Simulation summary

compound & space group & system & measured & method & remark & result \\
\hline
TaLaO$_{4}$ & P4/nbm, no. 125 & (100) surface plane & - & r2SCAN & - & specific surface energy 0.75 J/m² \\
L10 NiFe & P4/mmm, no. 123 & (101) surface plane & - & RPBE & - & oxygen adsorption energy calculated with the RPBE functional -0.189 eV \\
GaCo$_{10}$B$_{3}$ & Fm$\bar{3}$m, no. 225 & antimony interstitial & - & r2SCAN & - & change in total magnetic moment of the cell on adding one Sb atom -1.57 μ_B \\
TlNbB2O6 & Pna21 & - & - & HSE06 & - & theoretical minimum vertical gap between the valence and conduction bands 4.88 eV; theoretical energy gap including spin-orbit interaction 4.69 eV \\
Y3AlN & Pm-3m & - & - & PBEsol & - & volume per atom 21.1 A^3/atom \\
NaAlTe2 & I4/mcm & - & - & r²SCAN+rVV10 & - & ρ 4.42 g/cm3; energy above the lowest-energy combination of other phases -5 meV atom⁻¹; cohesive energy 3.28 eV per atom \\
cubic CaF$_{2}$ & - & - & bulk modulus 84.1 GPa (fluorite, 298 K, adiabatic, from single-crystal elastic constants, pulse ultrasonic) & r²SCAN+rVV10 & - & bulk modulus B$_{0}$ 93 GPa \\
TaSc$_{2}$N$_{3}$ & Pnma, no. 62 & - & - & r2SCAN & - & heat of formation -1.89 eV per atom \\
FeCu$_{4}$S$_{4}$ & I$\bar{4}$2m, no. 121 & (102) surface plane, slab: large & - & r2SCAN & - & r2SCAN-calculated oxygen adsorption energy ΔE_O 0.822 eV \\
CoHf$_{36}$Si$_{17}$C$_{18}$ & Amm2, no. 38 & - & - & r2SCAN & the magnetic order is undecided & net spin moment 0.00 μ_B/atom \\
Si$_{2}$Te & Pmmn, no. 59 & - & - & r2SCAN & - & bulk modulus B$_{0}$ 30 GPa \\
ZnCd$_{2}$S$_{3}$ & Imm2, no. 44 & (130) surface plane & - & r2SCAN & - & specific surface energy 0.65 J/m² \\
SnIn$_{2}$MgAs$_{4}$ & I$\bar{4}$2m, no. 121 & nickel-for-tin substitution & - & r²SCAN+rVV10, against HSE06's band edges & - & donor ionization energy ΔE$_{D}$ from the conduction band edge 0.68 eV; E$_{A}$ − E$_{V}$ 0.24 eV; depth of the deepest CTL from the closest band edge 0.24 eV; defect-related photoluminescence (PL) peak energy 0.57 eV; classical energy barrier to non-radiative capture at the defect 0.74 eV \\
TaTiSe & P4/nmm, no. 129 & - & - & vdW-DF-cx & - & volume per atom 18.2 A^3/atom \\
AuPS$_{4}$ & P$\bar{1}$, no. 2 & (101) surface plane & - & r²SCAN+rVV10 & - & specific surface energy 0.12 J/m² \\
BiMgCa & I4/mmm, no. 139 & - & - & r²SCAN+rVV10 & - & net spin moment 0.00 μ_B/atom \\
CuNiFeGe$_{2}$ & P3m1, no. 156 & (10$\bar{1}$0) surface plane & - & r2SCAN & - & specific surface energy 1.37 J/m² \\
Ca2Ge & Pnma & - & - & HSE06 with spin-orbit coupling & - & difference between the direct and fundamental band gaps (HSE06+SOC) 0.00 eV; SOC-induced band gap narrowing (HSE06) 0.01 eV \\
SnBeCu$_{2}$Te$_{4}$ & I$\bar{4}$, no. 82 & neutral tellurium vacancy, tellurium-rich environment & - & r²SCAN+rVV10 & - & defect formation enthalpy ΔH$_{f}$ 1.98 eV \\
Fe3InSn2 & P6/mmm & - & - & r2SCAN & - & ρ 7.94 g/cm3; energy above the lowest-energy combination of other phases 50 meV atom⁻¹; cohesive energy 3.77 eV per atom; density of states at the Fermi level 0.40 per eV per atom \\
Bi$_{2}$AuNi & P$\bar{3}$m1, no. 164 & (01$\bar{1}$1) surface plane, without spin polarization & - & r²SCAN+rVV10 & - & WF 4.45 eV \\
V$_{15}$TaLu$_{16}$O$_{64}$ & I$\bar{4}$m2, no. 119 & - & - & HSE06 & - & theoretical energy gap including spin-orbit interaction 4.53 eV \\
Cu2MgSiTe2S2 & C2 & - & - & r2SCAN & - & rigidity modulus 26 GPa; elastic modulus 70 GPa \\
Tm3Mg3ZnGa2 & P-62m & - & - & r2SCAN & - & rigidity modulus 45 GPa; elastic modulus 110 GPa \\
ZrN & P6$_{3}$/mmc, no. 194 & - & ZrN (Fm-3m): volume 11.99 Å³/atom (diffraction) & PBEsol & - & volume per atom 11.8 A^3/atom \\
Th2Al3Si4 & Cmce & - & - & r2SCAN & - & net spin moment 0.00 μ_B/atom \\
Ag$_{4}$LiSb & Cmmm, no. 65 & - & - & r2SCAN & - & bulk modulus B$_{0}$ 75 GPa \\
Mg2BN2Cl & C2/c & (001) surface & - & r2SCAN & - & ionisation energy 6.04 eV \\
Ag$_{2}$SiF$_{6}$ & C2/m, no. 12 & - & - & r²SCAN+rVV10, averaged at 300 K & - & direction-averaged hole mass 11.61 m₀ \\
ullmannite-type PdSbS & P2$_{1}$3, no. 198 & - & - & r2SCAN & - & net spin moment 0.00 μ_B/atom \\
InAsSe & C2/m, no. 12 & - & - & optB86b-vdW & - & net spin moment 0.00 μ_B/atom \\
CdSnSbAs & Cc & - & - & r2SCAN & - & surface energy for the energetically favored orientation and termination 0.48 J/m² \\